{"formula": "PdTl2(110) surface", "sg": "I4/mcm", "xc": "r2SCAN", "E_ad of H using r²SCAN [eV]": -0.18, "E_ad of S using r²SCAN [eV]": -0.895, "hydrogen adsorption energy minus sulfur adsorption energy with the r2SCAN meta-GGA functional [eV]": 0.72}
{"formula": "Zr2CBi2", "sg": "R-3m", "xc": "r2SCAN+rVV10", "E_f [eV/atom]": -0.68}
{"formula": "potassium aluminium molybdate", "sg": "P-3m1", "xc": "r2SCAN+rVV10", "cell volume per atom [A^3/atom]": 15.2}
{"formula": "VFeSb", "sg": "F-43m", "xc": "r2SCAN", "magnetic moment per atom [Bohr magnetons per atom]": 0.00}
{"formula": "Sn3GeO8", "sg": "Immm", "case": "O self-interstitial", "xc": "the study of a defect (r2SCAN, against HSE06's band edges)", "formation energy of the defect with the Fermi level at mid-gap, under growth conditions that favour it [eV]": 3.58, "energy to form the interstitial from its elemental reservoir at a mid-gap Fermi level [eV]": 2.48}
{"formula": "Al2CS", "sg": "Pna21", "xc": "the study of doping limits (r2SCAN, against HSE06's band edges)", "p-type doping limit above the VBM [eV]": 1.09, "n-type pinning energy below the CBM [eV]": 0.34, "lower of the n-type and p-type doping limits [eV]": 0.34}
{"formula": "CaHfIr2", "sg": "P4/mmm", "xc": "PBEsol", "compression modulus [GPa]": 136}
{"formula": "α-nickel(II) molybdate", "observed": "ordered moment 1.62 μB (for Ni, 1.5 K, neutron powder diffraction)", "xc": "r2SCAN+U", "remark": "the magnetic order is undecided", "highest magnetic moment on any atom [Bohr magnetons]": 1.69, "magnetic polarization J [T]": 0.32, "energy of the lowest non-ferromagnetic order relative to the ferromagnetic state [meV per magnetic atom]": 0.0}
{"formula": "La3Ga5SnO14", "sg": "P321", "case": "(10-10) surface, atoms: as cut", "xc": "r2SCAN+rVV10", "remark": "from the mean of two faces 0.6 eV apart", "ionization potential (semilocal DFT) [eV]": 6.62, "electron affinity χ from a semilocal functional [eV]": 2.52}
{"formula": "PbTe2(101) surface", "sg": "I4/mcm", "xc": "PBEsol", "surface energy γ [J/m2]": 0.29}
{"formula": "orthorhombic bismuth orthoniobate", "case": "Na-for-Bi substitution", "xc": "r2SCAN, against HSE06's band edges", "E_C − E_D [eV]": 3.38, "acceptor level position above E_v [eV]": 0.97, "deepest defect level measured from the nearest band edge [eV]": 0.97}
{"formula": "SrErAuSe3", "sg": "Cmcm", "xc": "r2SCAN+rVV10", "E_f [eV/atom]": -1.68}